Simulation summary

When SnGaPt4 (P4/mmm, tetragonal) is calculated with MACE-MPA-0 (machine-learned potential), the enthalpy of formation is -0.4 eV atom⁻¹.

We ran SevenNet-l3i5 (machine-learned potential) on ZnNiAs (P4/nmm, tetragonal) and found that its enthalpy of formation is -0.2 eV atom⁻¹.

We ran MACE-MPA-0 (machine-learned potential) on NiY6Br10 (P-1, triclinic) and found that its enthalpy of formation is -1.7 eV atom⁻¹.

We ran r²SCAN on Ti4Ru3 (R-3) and found that its enthalpy of formation is -0.7 eV atom⁻¹.

When Ca3CdZn2N2As2 (Pm) is calculated with r²SCAN, the enthalpy of formation is -0.8 eV atom⁻¹.

When Pd2Pt3Fe4 (C2/m, monoclinic) is calculated with TM (remark: doubtful: it includes the strain energy of another functional's geometry), the enthalpy of formation is -0.1 eV atom⁻¹.

We ran r²SCAN on HgZnMg2Si4As8 (Pm, monoclinic) and found that its enthalpy of formation is -0.2 eV atom⁻¹.

We ran r2SCAN+rVV10 on WHfMn2O8 (Cmmm, orthorhombic) (remark: not the ground state) and found that its enthalpy of formation is -2.6 eV atom⁻¹.

We ran LDA on BiAgSrSe3 (P21/m, monoclinic) (remark: doubtful: it includes the strain energy of another functional's geometry) and found that its enthalpy of formation is -0.8 eV atom⁻¹.

We ran PBEsol on Cu8Al3 (C2/m) and found that its enthalpy of formation is -0.2 eV atom⁻¹.

When CsBr3 (R-3m, rhombohedral) is calculated with PET-MAD-S 1.6 (machine-learned potential), the enthalpy of formation is -1.2 eV atom⁻¹. Experimentally, CsBr3 (Pnma) has a formation enthalpy of -432.6 kJ/mol, or -1.121 eV/atom (298.15 K, National Bureau of Standards evaluation of measurements).

We ran r2SCAN+rVV10 on AlCo (P3m1, trigonal) (remark: doubtful: it includes the strain energy of another functional's geometry) and found that its enthalpy of formation is -0.1 eV atom⁻¹. Experimentally, AlCo (CsCl type, Pm-3m) has a formation enthalpy of -26.4 kcal/mol.

When Pd4IrMg5 (P4/mmm, tetragonal) is calculated with BEEF-vdW (remark: doubtful: it includes the strain energy of another functional's geometry), the enthalpy of formation is -0.6 eV atom⁻¹.

We ran PBEsol on GaRh2BaAs (I4mm, tetragonal) and found that its enthalpy of formation is -0.8 eV atom⁻¹.

When Zn2LuYP2O2 (P2/m, monoclinic) is calculated with PBEsol, the enthalpy of formation is -1.9 eV atom⁻¹.

We ran r²SCAN on SnAg2S2Te (Cmc21, orthorhombic) (remark: doubtful: it includes the strain energy of another functional's geometry) and found that its enthalpy of formation is -0.2 eV atom⁻¹.

When AlCu2 (P-3m1, trigonal) is calculated with r2SCAN+D3(BJ)-ATM, the enthalpy of formation is -0.2 eV atom⁻¹. In experiments on AlCu2 (γ), the formation enthalpy is -68.9 kJ/mol.

We ran r²SCAN on Al4Au8Ca3Sr (Imm2, orthorhombic) and found that its enthalpy of formation is -0.7 eV atom⁻¹.

We ran MACE-MPA-0 (machine-learned potential) on AlGa4La5 (P4/mmm, tetragonal) and found that its enthalpy of formation is -0.5 eV atom⁻¹.

We ran r²SCAN on Mn2MoB4 (Immm, orthorhombic) (remark: doubtful: it includes the strain energy of another functional's geometry) and found that its enthalpy of formation is -0.4 eV atom⁻¹.

We ran HSE06 on BiCuO3 (Pnma, orthorhombic) (remark: doubtful: it includes the strain energy of another functional's geometry) and found that its enthalpy of formation is -0.7 eV atom⁻¹.

We ran PBEsol on Ni5As (C2/m, monoclinic) and found that its enthalpy of formation is -0.1 eV atom⁻¹.

When Mg3Sn5O8 (Cmm2) is calculated with SevenNet-0 (machine-learned potential) (remark: doubtful: it includes the strain energy of another functional's geometry), the enthalpy of formation is -1.7 eV atom⁻¹.

We ran SevenNet-0 (machine-learned potential) on Ba3CaPt6Cu2 (R3m) and found that its enthalpy of formation is -0.6 eV atom⁻¹.